DFT results

Within optB88-vdW, trigonal Hf2ZrTiSe8 in P-3m1 ((0001)-plane biaxial strain: +2.4%) is found to have a theoretical energy gap of 0.2 eV. Sn2Ge3SiN8 in C2/m (-0.8% uniaxial strain along [100]) was studied in HSE06@PBE, where its theoretical energy gap equals 2.1 eV. trigonal Si3Ge2Sn in P3m1 was studied in WC (remark: doubtful: the gap is so narrow that the bands may be crossed or inverted), where its theoretical energy gap equals 0.1 eV. Within PBE, trigonal GaAl2NP2 in P3m1 (remark: doubtful: the gap is so narrow that the bands may be crossed or inverted) is found to have a theoretical energy gap of 0.1 eV. Within PBE, tetragonal Cr2Tl in I4/mmm is found to have a theoretical energy gap of 0.0 eV. Within HSE06@PBE, monoclinic Ge4S2SeTe in Pm ((001)-plane biaxial strain: -1%) is found to have a theoretical energy gap of 0.7 eV. tetragonal Cu2ZnZrSe4 in I-42m was studied in PBEsol, where its theoretical energy gap equals 0.8 eV. Within PBE, cubic AgAl5S8 in F-43m (P = 12 GPa) is found to have a theoretical energy gap of 1.5 eV. monoclinic ordered Cd0.5Hg0.5Cl2 in C2/m was studied in GLLB-SC, where its theoretical energy gap equals 4.1 eV. Within PBEsol, t-HfO2 (uniaxially strained by +3% along [001]) is found to have a theoretical energy gap of 4.6 eV. Experimentally, unstrained HfO2 (phase not stated) has a band gap of 5.8 eV. monoclinic Fe3Pt2Pd3Cu4 in P2/m was studied in PBEsol (remark: not the ground state), where its theoretical energy gap equals 0.0 eV. A two-dimensional (2D) nanosheet of SnSSe was studied in RPBE, where its theoretical energy gap equals 1.0 eV. Within GW (G0W0@LDA), tetragonal BaCaF2Cl2 in P4mm (uniaxially strained by +1.6% along [001]) is found to have a theoretical energy gap of 7.8 eV. Within GW (G0W0@PBE), In3GaSe4 in P3m1 is found to have a theoretical energy gap of 1.0 eV. Within HSE06, orthorhombic BaSrTi2O6 in Pmm2 (P = 9 GPa) is found to have a theoretical energy gap of 3.3 eV. As measured, Ba0.5Sr0.5TiO3 (alloy, Pm-3m) has an optical gap of 3.2 eV (film, spin-coated at 8000 rpm on Si, annealed at 850 C, Tauc plot from reflectance). monoclinic PbCdS2 in Cm was studied in PBE, where its theoretical energy gap equals 1.2 eV. Within GLLB-SC, matlockite (PbFCl) in P4/nmm ((001)-plane biaxial strain: -3%) is found to have a theoretical energy gap of 5.8 eV. In the lab, unstrained PbFCl (P4/nmm) shows an optical gap of 4.59 eV (single crystal, transmission edge). Within PBEsol, orthorhombic Cd3Mg4O7 in Imm2 (uniaxially strained by -0.5% along [010]) is found to have a theoretical energy gap of 1.2 eV. CoFePt6 in I4/mmm was studied in r2SCAN, where its theoretical energy gap equals 0.0 eV. NaP2BiSe6 in P21 (+1% biaxial strain in the (001) plane, other dimensions held) was studied in GLLB-SC, where its theoretical energy gap equals 3.0 eV. Within PBE, tetragonal Ag2PbSnTe4 in I-4 ((001)-plane biaxial strain: -0.8%) (remark: doubtful: so small a gap may close between the k-points) is found to have a theoretical energy gap of 0.1 eV. Within PBE+D4, orthorhombic Ba4MgZnAs4 in I222 (under biaxial strain of -2.25% in the (001) plane, other dimensions fixed) is found to have a theoretical energy gap of 0.6 eV. Within TPSS, B2 ZrCu ((001)-plane biaxial strain: -1.5%) is found to have a theoretical energy gap of 0.0 eV. hexagonal YLuCl6 in P-6 was studied in PBEsol, where its theoretical energy gap equals 3.9 eV.